DFT (PBEsol) gives PbNa2Cl6 (#164) (remark: doubtful: two programs disagree under PBEsol) a volume per atom of 32.4 Å3/atom. DFT (r2SCAN) predicts that chalcopyrite AgGaSe2 (I-42d) (+0.8% uniaxial strain along [110]) has a volume per atom of 24.9 Å3/atom. Measurements on unstrained AgGaSe2 (I-42d) find a volume of 24.26 Å³/atom (diffraction). DFT (r2SCAN) predicts that Al2PSb (Pmc21) (-0.5% biaxial strain in the (001) plane) has a volume per atom of 24.4 Å3/atom. AM05 gives ScY2LuO6 (P3m1) a volume per atom of 12.5 Å3/atom. MACE-MPA-0 (machine-learned potential) gives MgHg3O4 (I4/mmm) a volume per atom of 14.3 Å3/atom. hybrid DFT (HSE06) predicts that AlB2-type MgB2 (P6/mmm) has a volume per atom of 9.5 Å3/atom. Experimentally, it has a volume of 9.68 Å³/atom (diffraction). DFT (PBEsol) gives Zn2Au2Ba (#139) a volume per atom of 22.1 Å3/atom. DFT (LDA) gives TiPbSe3 (#99) (remark: doubtful: it relaxed to a cell whose proportions differ from the given one's by over 8%) a volume per atom of 25.1 Å3/atom. BEEF-vdW gives SnHgCuAgSe4 (#82) a volume per atom of 28.2 Å3/atom. optB88-vdW predicts that LaPdZnSi2 (I-4m2) has a volume per atom of 18.7 Å3/atom. GFN1-xTB (tight binding) gives Ga7N5As2 (#160) a volume per atom of 15.9 Å3/atom. DFT (r2SCAN) gives PtGe4S2Se3 (R3m) a volume per atom of 19.9 Å3/atom. DFT (r2SCAN) predicts that Mg2Cd4STe5 (#156) has a volume per atom of 32.9 Å3/atom. rev-vdW-DF2 predicts that calomel (HgCl) has a volume per atom of 27.6 Å3/atom. In experiments on it, the volume is 27.35 Å³/atom (diffraction). EAM (force field) gives CoNi3Pt2 (P3m1) a volume per atom of 12.4 Å3/atom. rVV10 gives Ga2CrS4 (#164) ((0001) in-plane biaxial strain of -1.5%) a volume per atom of 20.2 Å3/atom. SevenNet-0 (machine-learned potential) predicts that CdBa3N2O (#123) has a volume per atom of 24.2 Å3/atom. DFT (r2SCAN) gives Ta2LuGe2 (#139) a volume per atom of 19.0 Å3/atom. HSEsol predicts that WMo3V4 (#69) has a volume per atom of 14.0 Å3/atom. r2SCAN+D4 gives Al3In3NP5 (#156) (+1.5% [1-100] uniaxial strain) a volume per atom of 21.3 Å3/atom. rev-vdW-DF2 predicts that α-HgS ((0001) in-plane biaxial strain of +1%) has a volume per atom of 24.9 Å3/atom. Experiment gives unstrained HgS (P3221) a volume of 23.55 Å³/atom (diffraction). DFT (PBEsol) gives K2CsOI (#123) a volume per atom of 33.0 Å3/atom. DFT (LDA) predicts that Ga2S2Te (#109) has a volume per atom of 24.1 Å3/atom. hybrid DFT (HSE06) predicts that Ce2N2Se (#164) ((0001) in-plane biaxial strain of -3%) has a volume per atom of 17.6 Å3/atom.